Ge₄HfZr (space group #38), superlattice period 1 + 1 by DFT-r2SCAN → density 8.628 g/cm³, mean distance to the nearest neighbour 2.672 Å, lattice constant a 3.755 Å, lattice constant b 3.797 Å, lattice constant c 15.13 Å, mean distance from Hf to its 10 nearest neighbours 2.874 Å
Pd₅Ru (space group #65) by DFT-PBEsol → calculated band gap 0.00 eV
Cu₃Ti₂ (space group #139) by PBEsol+DMFT → largest lasting moment of a d shell in the paramagnet 0.379 μB, largest instantaneous moment of a d shell 1.700 μB, mass enhancement of the quasiparticles 1.358
CNZr₂ (space group #59), superlattice period 2 + 2 by DFT-PBEsol → density of states within about 0.4 eV of the Fermi level 0.230 states/eV per atom, shear modulus (Hill average) 181.7 GPa, Young's modulus (Hill average) 439.5 GPa, Poisson's ratio (Hill average) 0.209, longitudinal speed of sound in a polycrystal 8.382 km/s, transverse speed of sound in a polycrystal 5.082 km/s
AlGaNb₂Zr₂ (space group #99), superlattice period 1 + 1 by DFT (LDA) (remark: doubtful: it includes the strain energy of another functional's geometry) → formation energy -0.37 eV per atom
C₃N₆ScY (space group #11), superlattice period 2 + 2 by DFT-PBEsol → formation energy -0.81 eV per atom
Al₂PSb (space group #166) by DFT-r2SCAN → lattice constant a 3.706 Å, lattice constant c 19.72 Å, density 4.389 g/cm³, mean distance to the nearest neighbour 2.625 Å, mean distance from Sb to its 6 nearest neighbours 2.869 Å
A15 Mo₃Si (space group #223) by rVV10 → calculated band gap 0.00 eV; vs lab value: band gap 0 eV (a metal, no gap)
HNbS₂, atomically thin sheet, parallel-stacked bilayer, S on top of H by HSE06+D3 → lattice constant a 3.298 Å, height between the outermost atoms 9.597 Å, spacing of the two layers' centres 6.354 Å
Ba₄CdZn (space group #129), superlattice period 2 + 2 by DFT-r2SCAN → density 4.452 g/cm³, mean distance to the nearest neighbour 3.561 Å, lattice constant a 4.214 Å, lattice constant c 30.54 Å, mean distance from Zn to its 8 nearest neighbours 3.523 Å, mean distance from Cd to its 8 nearest neighbours 3.600 Å
ZrS2 (space group Fm-3m) by DFT (LDA) → reflectance at 589 nm 38.14 %, refractive index at 589 nm 3.781, extinction coefficient at 589 nm 1.261, refractive index at 193 nm 1.055, extinction coefficient at 193 nm 1.830; vs lab value: ZrS2 (P-3m1): refractive index 1.74 (at 589 nm, least principal value)
AuLaNi₂Y (space group #38), superlattice period 3 + 3 by PET-OMat-S (machine-learned potential) → volume 20.5 Å³ per atom
Cd₃SSeTe₄Zn₃ (space group #1), superlattice period 2 + 2 by Stillinger-Weber (force field) → volume 28.4 Å³ per atom
Y2InGaC2O2 (space group P3m1), 1 + 1 superlattice by DFT (LDA) → hole mass (harmonic mean over directions) 0.549 m_e
AuIn (space group #62) by DFT-r2SCAN → lattice constant a 7.010 Å, lattice constant b 3.870 Å, lattice constant c 6.268 Å, density 12.18 g/cm³, mean distance to the nearest neighbour 2.814 Å, mean distance from Au to its 8 nearest neighbours 2.878 Å
CrHfCN (space group I-4m2), 1 + 1 superlattice by DFT-PBEsol → magnetic moment 0.54 μB per atom
Al₂Be₈CoIr (space group #115), superlattice period 1 + 1 by PET-OMat-S (machine-learned potential) → shear modulus (Hill average) 153.7 GPa, Young's modulus (Hill average) 354.6 GPa, Poisson's ratio (Hill average) 0.153, longitudinal speed of sound in a polycrystal 8.138 km/s, transverse speed of sound in a polycrystal 5.208 km/s, elastic Debye temperature 812.7 K
CHfSiZr (space group #6) by mBEEF → calculated band gap 0.00 eV
B2 HfRh by DFT-PBEsol → calculated band gap 0.00 eV; vs lab value: HfRh (phase not stated): band gap 0 eV (a metal, no gap)
Br₆CdCs₂Mn (space group #164), superlattice period 1 + 1 by PET-OMat-S (machine-learned potential) → highest zone-centre vibration of the computed cell 183.1 cm⁻¹
CeO₄Sn (space group #123), superlattice period 1 + 1 by DFT-HSE06 → calculated band gap 2.07 eV
Ge₂IrRh (space group #14), superlattice period 2 + 2 by DFT-HSE06 → formation energy -0.60 eV per atom
AlGaGe₄Ni₄Si₂ (space group #1), superlattice period 2 + 2 by DFT-r2SCAN → formation energy -0.26 eV per atom
YAl2 (space group Fd-3m) by r2SCAN-L → density of states within about 0.4 eV of the Fermi level 0.516 states/eV per atom
CdPb₂S₃ (space group #71) by DFT-PBEsol → bulk modulus 65 GPa
fluorite-type SnO2 (space group Fm-3m) by rev-vdW-DF2 → bulk modulus 173 GPa; vs lab value: SnO2 (cassiterite, P42/mnm): bulk modulus 200 GPa (isothermal)
CCdTi₂ (space group #166) by DFT-r2SCAN → lattice constant a 3.092 Å, lattice constant c 21.62 Å, density 6.127 g/cm³, mean distance to the nearest neighbour 2.347 Å, mean distance from C to its 6 nearest neighbours 2.112 Å
CaGeMgN₄Si (space group #1), superlattice period 2 + 2 by PET-OMat-S (machine-learned potential) → formation energy -0.89 eV per atom
GaGeIr₂ (space group #26), superlattice period 1 + 1 by DFT-r2SCAN → density 14.55 g/cm³, mean distance to the nearest neighbour 2.508 Å, lattice constant a 3.051 Å, lattice constant b 6.687 Å, lattice constant c 5.892 Å, mean distance from Ga to its 10 nearest neighbours 2.701 Å
FeHf₂Ni₂RuV₂ (space group #25), superlattice period 2 + 2 by DFT-r2SCAN → mean distance from Fe to its 13 nearest neighbours 2.713 Å
Au₂HfHgLi₂ (space group #8) by DFT-r2SCAN → lattice constant a 9.588 Å, lattice constant b 3.342 Å, lattice constant c 7.086 Å, density 12.16 g/cm³, mean distance to the nearest neighbour 2.734 Å, β of the conventional cell 108.9 °
Li2MnCl4 (space group Cmmm) by DFT-PBEsol → volume 19.1 Å³ per atom